DFT results

When ZrCuIn (F-43m, cubic) (on the lattice of ZrAuIn) is calculated with MACE-MPA-0 (machine-learned potential) (remark: without LO-TO splitting), the highest zone-center phonon frequency is 128 cm⁻¹.
When BeZnTe2 (P-4m2, tetragonal) (+0.8% uniaxial strain along [110]) is calculated with r2SCAN meta-GGA, the lattice constant a is 4.165 Å, the lattice constant c is 5.909 Å, the density is 5.340 g/cm³, the mean distance to the nearest neighbour is 2.521 Å, the shortest distance from Te to its first shell of neighbours is 2.486 Å and the longest distance from Te to its first shell of neighbours is 2.624 Å.
When In5AlP4As2 (P3m1, trigonal) is calculated with DFT-LDA (remark: doubtful: the gap is so narrow that the bands may be inverted), the mean electron effective mass is 0.03 electron masses.
We ran r2SCAN meta-GGA on La2Cr2O3S2 (I4/mmm) (remark: not the ground state) and found that its net magnetic moment is 0.89 μB per atom.
We ran PET-MAD-S 1.6 (machine-learned potential) on K2CdSnS3Se (Cm, monoclinic) (remark: without LO-TO splitting) and found that its highest zone-center phonon frequency is 341 cm⁻¹.
When Co2AlSi (P4/mmm, tetragonal) is calculated with DFT (PBEsol), the density of states within about 0.2 eV of the Fermi level is 0.377 states/eV per atom, the mean Fermi velocity is 4.476 10⁵ m/s, the spin polarisation near the Fermi level is 30.96 %, the shear modulus (Hill average) is 115.1 GPa, the Young's modulus (Hill average) is 293.9 GPa and the elastic constant C11 is 392.6 GPa.
We ran DFT (PBEsol) on CoNi5Al2 (I4/mmm) and found that its energy of mixing from Ni3Al and Co3Al in the Pm-3m structure is 14.54 meV/atom, its Poisson's ratio (Hill average) is 0.304, its longitudinal speed of sound in a polycrystal is 6.488 km/s, its transverse speed of sound in a polycrystal is 3.441 km/s and its elastic Debye temperature is 516.1 K.
When YScTi (I4mm, tetragonal) is calculated with DFT (PBEsol), the density is 4.326 g/cm³, the mean distance to the nearest neighbour is 3.039 Å, the lattice constant a is 3.212 Å, the lattice constant c is 13.52 Å and the mean distance from the Ti site to its 12 nearest neighbours is 3.116 Å.
When Nb6C2ON3 (Cm) is calculated with PBEsol+DMFT, the largest lasting moment of a d shell in the paramagnet is 0.053 μB, the largest instantaneous moment of a d shell is 1.634 μB and the mass enhancement of the quasiparticles is 1.068.
In the lab, unstrained MnCo2Si (Heusler L2_1, Fm-3m) shows a saturation moment per atom of 1.25 μB (low temperature magnetometry). We ran HSE06 hybrid DFT on Heusler MnCo2Si (Fm-3m) (+3% biaxial strain in the (110) plane) and found that its net magnetic moment is 1.29 μB per atom.
When Ga2B3P5 (Imm2, orthorhombic) is calculated with DFT (PBEsol), the bulk modulus is 123 GPa.
When antiperovskite Sc3TlC is calculated with PET-OMAD-S (machine-learned potential) (remark: without LO-TO splitting), the highest zone-center phonon frequency is 437 cm⁻¹.
We ran r2SCAN meta-GGA on TiVAl2 (P4/mmm, tetragonal) and found that its formation energy is -0.36 eV per atom.
Experiment gives WSSe (Janus 2H-type monolayer, P3m1) a highest zone-centre phonon of 423 cm⁻¹ (monolayer, 10 K, Raman). When WSSe (P-6m2, hexagonal) (+3.6% shear strain between [1-100] and [0001]) is calculated with HSE06+D3 (remark: without LO-TO splitting), the highest zone-center phonon frequency is 449 cm⁻¹.
When NaIn2GaBr4 (P2/m, monoclinic) (on the lattice of NaIn2GaI4) is calculated with DFT (PBEsol) (remark: without LO-TO splitting), the highest zone-center phonon frequency is 104 cm⁻¹.
We ran SevenNet-0 (machine-learned potential) on Ta2AgAl5 (P4/mmm) and found that its lowest optical phonon at the zone centre (negative if imaginary) is 45.07 cm⁻¹.
When YAlN2 (P3m1, trigonal) (-1% biaxial strain in the (10-10) plane) is calculated with r2SCAN meta-GGA, the lattice constant c is 5.427 Å, the density is 4.235 g/cm³, the mean distance to the nearest neighbour is 1.969 Å, the shortest distance from Y to its first shell of neighbours is 2.143 Å, the longest distance from Y to its first shell of neighbours is 2.333 Å and the strain normal to the (10-10) plane is 1.048 %.
When Zr2InN (P63/mmc) (-0.75% uniaxial strain along [0001]) is calculated with DFT (PBEsol), the lowest optical phonon at the zone centre (negative if imaginary) is 67.35 cm⁻¹.
We ran r2SCAN meta-GGA on CdHgBe2Te4 (P3m1, trigonal) and found that its volume is 28.7 Å³ per atom.
When CaSnPbTe3 (Imm2, orthorhombic) is calculated with HSEsol, the theoretical band gap is 1.25 eV.
We ran DD-r2SCANH on Fr2CaH4 (I4/mmm) and found that its theoretical smallest direct gap is 5.083 eV.
When Zr6AgIn (Pm-3, cubic) is calculated with r2SCAN meta-GGA, the volume is 21.8 Å³ per atom.
We ran HSE06 hybrid DFT on Y2RuTe (R-3m, rhombohedral) and found that its volume is 25.9 Å³ per atom.
When ordered LiTe0.75S0.25 (P1, triclinic) is calculated with r2SCAN meta-GGA, the mean electron effective mass is 0.20 electron masses.